First-principles data

GGA-PBEsol run on MnCoPtNi [Pmm2], (110) surface, 8.5 Å film finished: surface energy per unit area = 2.0 J/m^2
HSE06@PBE run on trigonal AlGaN2 (11-20) surface [No. 156], 6.3 Å thick layer finished: E_vac − E_CBM = 3.2 eV
GGA-PBE run on cubic Au3Co [No. 221] (remark: not the ground state) finished: magnetization M = 0.4 Bohr magnetons per atom
GGA-PBEsol run on tetragonal SnZrO4 (001) surface [No. 141], 6.9 Å thick layer finished: electron work function = 6.7 eV
GGA-PBE run on hexagonal NiCrAs [No. 189] finished: a-axis lattice constant = 6.215 angstrom, unit-cell edge length c = 3.624 angstrom [experiment: a = 6.113, c = 3.659 Å (298 K, powder X-ray diffraction)]
GGA-PBEsol run on orthorhombic Pd2GeSi [No. 31] finished: formation energy = -0.6 eV per atom
GGA-PBEsol run on monoclinic Co4Fe [No. 12] finished: mean atomic volume = 11 Å^3/atom
rSCAN run on orthorhombic GaAlTa3Sc3N2 [No. 38] finished: DOS within ~0.4 eV of EF = 0.476 states/eV per atom
GGA-PBEsol run on monoclinic AlGa [No. 12], neutral Ga vacancy (V_Ga), in the aluminum-rich limit, using a cell of 36 atoms (remark: doubtful) finished: formation energy = 0.4 eV
GGA-PBE run on orthorhombic MnVB4 [No. 47], neutral Mn vacancy (Vac_Mn), simulation box of 24 atoms finished: mean outward NN displacement Δr around the defect = -0.034 angstrom, maximum host-atom displacement Δr_max = 0.056 angstrom
optB88-vdW run on rock-salt ScN [Fm-3m] (remark: doubtful: it includes the strain energy of another functional's geometry) finished: formation energy = -2.2 eV per atom [experiment: formation enthalpy -75 kcal/mol (298 K)]
HSEsol run on BiSbSeTe2 [P21/m], sheet, 1 layer finished: ionisation energy = 5.5 eV
GGA-PBEsol run on orthorhombic Ni2Hf3Si3 [No. 63] finished: calculated electronic band gap = 0.0 eV
MACE-MPA-0+D3(BJ) (machine-learned potential) run on tetragonal TiZrSr2O6 [No. 87], neutral Sr vacancy (V_Sr), supercell size: 40 atoms, reference: pure elements finished: formation energy = 8.0 eV
EAM (force field) run on tetragonal PtCu [No. 123] finished: bulk elastic modulus = 194 GPa
PET-OMAD-S (machine-learned potential) run on rhombohedral GeSiCSn (11-20) surface [No. 160], 9.4 Å thick layer finished: surface energy per unit area = 1.2 J/m^2